DFT results

GdScO3 in P63/mmc by mTASK => magnetic moment 1.40 μB/atom
Cs₂NiF₄ in No. 139 by DFT-PBEsol => magnetic moment 0.00 μB/atom
FePd4Ni4 in I4/mmm, -3% biaxial strain in the (110) plane by DFT-r2SCAN => magnetic moment 0.83 μB/atom
TaVTi₂Se₈ in No. 2 by DFT-HSE06 => magnetic moment 0.17 μB/atom
Ti3Cu4 in I4/mmm by DFT (LDA) => magnetic moment 0.01 μB/atom
Bi₂RuFeO₆ in No. 123, external pressure of 5 GPa by DFT (LDA) => magnetic moment 0.51 μB/atom
V₂Ni₃Pd₃ in No. 69, lattice parameters set to V₂Pd₃Au₃ values by WC => magnetic moment 0.32 μB/atom
RuCoNi₂ in No. 44, -0.75% strain applied along the [001] axis by DFT-r2SCAN => magnetic moment 1.01 μB/atom
LiCrSe2 in P-3m1 by DFT (LDA) => magnetic moment 0.75 μB/atom
NpNi₂Si₂ in No. 139 by PBEsol+SOC => magnetic moment 0.00 μB/atom
Cr2Ir2Co2GaSi in P-4m2 by DFT-PBEsol => magnetic moment 0.88 μB/atom
Cu₃FeS₄ in No. 121 by DFT-HSE06 => magnetic moment 0.38 μB/atom
Hf₄Mn in No. 72, +1% biaxial strain parallel to (001) by DFT (LDA) (remark: doubtful: the smearing may have much effect on the result) => magnetic moment 0.00 μB/atom
Re₃Fe₂Ni₂ in No. 44, external pressure of 15 GPa by DFT-r2SCAN => magnetic moment 0.55 μB/atom
Mn₂AlSi in No. 139, ferromagnetic (001) planes stacked antiferromagnetically by DFT-PBEsol => magnetic moment 0.07 μB/atom
Sr₂FeO₃H in No. 71 by DFT-PBEsol => magnetic moment 0.31 μB/atom
Ir₅CoAl₄ in No. 123, external pressure of 10 GPa by DFT-r2SCAN => magnetic moment 0.28 μB/atom
MnS₆F₂ in No. 12, ferromagnetic (001) planes stacked antiferromagnetically by rev-vdW-DF2 => magnetic moment 0.00 μB/atom
Cu₂MnSbS₄ in No. 42, ferromagnetic alignment by DFT-HSE06 => magnetic moment 0.53 μB/atom
Fe₅Pt₄Ni in No. 123, uniaxial [001] strain of +1.5%, laterally clamped by HSE12s => magnetic moment 1.89 μB/atom
HfPd2Co in P4/mmm by PBEsol+SOC => magnetic moment 0.18 μB/atom
Y₂NiO₄ in No. 139 by DFT-PBEsol => magnetic moment 0.00 μB/atom
SrReF₆ in No. 166, lattice parameters set to BaReF₆ values by DD-RSH-CAM => magnetic moment 0.38 μB/atom
VMnFeGa in No. 215 by DFT-r2SCAN (remark: doubtful: the cell isn't fully relaxed) => magnetic moment 0.96 μB/atom [experiment: VMnFeGa (alloy, disordered L2_1-type Heusler, Fe/Mn mixed 50:50, Fm-3m): saturation moment per atom = 0.23 μB (5 K, isothermal magnetization)]
MgNiO₂ in No. 123 by DFT-PBEsol => magnetic moment 0.06 μB/atom
V₃Fe₄Ga in No. 47 by DFT-PBEsol => magnetic moment 0.16 μB/atom
L10-ordered PtFe by LDA+SOC (remark: not the ground state) => magnetic moment 0.00 μB/atom [experiment: net moment = 1.7 μB/atom]
Y₂Co₄Si₃P in No. 99, ferromagnetic (101) planes stacked antiferromagnetically by DFT-HSE06 (remark: doubtful: a missing or small moment may come from starting with too little spin, or none) => magnetic moment 0.00 μB/atom
Co₂AlSi in No. 225, ferromagnetic (001) planes stacked antiferromagnetically by DFT-r2SCAN => magnetic moment 0.00 μB/atom
CoPt₅ in No. 123 by PBEsol+SOC => magnetic moment 0.45 μB/atom
LuMn2Sn2 in I4/mmm, on the lattice of LuMn2Ge2 by SCAN+rVV10 => magnetic moment 0.92 μB/atom
FeCo2Sn in P4/mmm, +0.8% biaxial strain in the (001) plane by DFT (LDA) => magnetic moment 1.29 μB/atom [experiment: FeCo2Sn (Fm-3m): saturation moment per atom = 1.295 μB (film, 5 K, magnetometry)]